crystal  space group  experiment  method  theoretical electronic band gap [eV]
LaAlO$_{3}$  Imma  LaAlO3 (R-3c): band gap 5.6 eV (single crystal, optical measurement)  HSE06@PBE  5.6